Computed values

r2SCAN predicts that spinel MnSc2Se4 (uniaxially strained by -3% along [001]) has a magnetic moment of 0.71 μ_B/atom. When unstrained MnSc2Se4 (Fd-3m) is measured, the saturation moment per atom is 0.6786 μB (single crystal, in a saturating field, 0.5 K, pulsed-field magnetization to 23 T).